With HSE06, we obtain for Y on the Zr site (YZr) in Zr$_{4}$PtGa (#97) (substituted fraction x = 1/16) (remark: doubtful: the cells may differ in a second way, such as a distortion that only some of them made, so their differences needn't come from the stated change) a DOS within ~0.4 eV of E$_{F}$ of 0.777 states/eV per atom.

With HSE06, we obtain for Cd on the Mn site (CdMn) in BaMnNiP$_{2}$ (#119) (substituted fraction x = 1/5) an energy of substitution of 0.20 eV.

With HSE06, we obtain for Cu on the Zn site (CuZn) (site 1 of 3) in MgZnSSe (#8) (substituted fraction x = 1/9) a calculated largest gap near E$_{F}$ of 1.970 eV, a calculated E$_{LUMO}$ − E$_{HOMO}$ of 0.690 eV, a total magnetic moment per cell of 1 μB and a maximum spin magnetic moment on a single atom of 0.472 μB.

Calculations on Si on the Zn site (SiZn) in Ti$_{2}$ZnN MAX phase (with 12.5% silicon) with HSE06 yield a DOS within ~0.4 eV of E$_{F}$ of 0.318 states/eV per atom.

Calculations on the (11-20) surface of Cs5AuAs2 (R-3m) (12.3 Å film) with PBEsol yield an E$_{surf}$ of 0.23 J/m^2.

With r2SCAN, we obtain for a slab cut parallel to the (010) plane of NbMo$_{4}$ (slab thickness ca. 9 Å, Miller indices {110} in the underlying cubic lattice, Re substitution at the outermost Mo positions) a DOS within ~0.2 eV of E$_{F}$ of 0.809 states/eV per atom.

With r2SCAN+D3(BJ)-ATM, we obtain for Sb on the Se site (SbSe) (site 3 of 3) in Cd$_{5}$ZnS$_{3}$Se$_{3}$ (#146) (substituted fraction x = 1/12) a calculated largest gap near E$_{F}$ of 0.623 eV and a calculated E$_{LUMO}$ − E$_{HOMO}$ of 0.000 eV.

With r2SCAN, we obtain for In on the Si site (InSi) (site 2 of 2) in W$_{2}$TiSi$_{2}$C$_{5}$ (#160) (substituted fraction x = 1/8) a DOS within ~0.4 eV of E$_{F}$ of 0.342 states/eV per atom.

With vdW-DF2, we obtain for a (010)-oriented surface of YO$_{2}$ (#12) (d$_{slab}$ = 3.7 Å) an ionization potential of 5.00 eV.

In experiments on GaSe (P-6m2), a = 3.755 Å. Calculations on 2H epsilon-gallium(II) selenide with r2SCAN+D3(BJ) yield a unit-cell edge length a of 3.753 Å and a c of 16.07 Å.

Calculations on TaSn$_{2}$S$_{3}$Se$_{3}$ (#156) with r2SCAN yield a DOS within ~0.4 eV of E$_{F}$ of 0.232 states/eV per atom.

Calculations on In on the Al site (InAl) (next to 4 N) in Al$_{5}$N$_{4}$As (#8) (substituted fraction x = 1/15) with r2SCAN+SOC (remark: doubtful: it includes the strain energy of another functional's geometry) yield an energy of substitution of 2.87 eV.